According to r2SCAN, against HSE06's band edges, Fe_i in triclinic CaSi2O5 has a defect donor level below the conduction band edge of 2.18 eV, an acceptor level position above Ev of 5.78 eV and an ionisation energy of the defect's deepest level with respect to the closer band edge of 2.80 eV.
At the the study of doping limits (r2SCAN, against HSE06's band edges) level, monoclinic Ba2SiSe4 (#11) shows a CBM energy minus n-type Fermi-level pinning energy of 0.99 eV.
According to r2SCAN meta-GGA, monoclinic CaFe5As3 (#11) has an average volume per atom of 15.2 Å³/atom. Experimentally, CaFe5As3 (P21/m) has a volume of 14.78 Å³/atom (293 K, diffraction).
According to PBE0, tetragonal YCuOSe (#129) has a total magnetic moment per atom of 0.00 μB/atom.
According to r2SCAN meta-GGA, the (211) face of tetragonal S12A7 (#82) (remark: perhaps lowered by a distortion) has a specific surface energy of 1.09 J m-2.
At the r2SCAN meta-GGA level, a single gold impurity atom in monoclinic V2Mo2C3 (#12) shows a solution energy of Au on the Mo site of 3.06 eV, an enthalpy of solution of Au substituting for Mo at the solubility limit of 3.06 eV and an Au_Mo defect relaxation volume ΔV_rel of 3.4 Å^3.
According to r2SCAN meta-GGA, orthorhombic KCu2NbS4 (#40) has a theoretical energy gap of 1.95 eV.
According to r2SCAN meta-GGA, orthorhombic DyMnOs (#74) has an energy cost of the most favourable interchange of two atoms of different species of 0.44 eV.
According to r2SCAN meta-GGA, the (131) face of orthorhombic bismuth tungstate (#29) (remark: may be polar) has a specific surface energy of 1.08 J m-2.
According to r2SCAN meta-GGA, rhombohedral LiCa2Pd3 (#166) has a theoretical energy gap of 0.00 eV.
At the r2SCAN meta-GGA level, the (001) face of tetragonal SrPdAl6 (#123) shows a WF of 3.01 eV.
At the r2SCAN meta-GGA level, the (301) surface of MgNi2P (Pnma) (no spin) shows a specific surface energy of 1.45 J m-2.
At the r2SCAN+rVV10 level, the (11-1) face of monoclinic CaGa(HPO4)(PO4)·2H2O (#4) shows a specific surface energy of 0.71 J m-2.
At the r2SCAN meta-GGA level, a neutral Sr vacancy in Sr3Ag2 (R-3) (Sr-rich) shows an energy of formation of 0.85 eV.
According to r2SCAN+rVV10, tetragonal CdIn2SiAs4 (#82) has a total magnetic moment per atom of 0.00 μB/atom.
According to r2SCAN meta-GGA, YTi2Ga4 (I4/mmm) has a density ρ of 6.22 g/cm³, an E_hull (compound itself excluded from the hull) of 24 meV/atom, an E_coh of 4.16 eV/atom and a DOS at EF of 0.51 per eV per atom.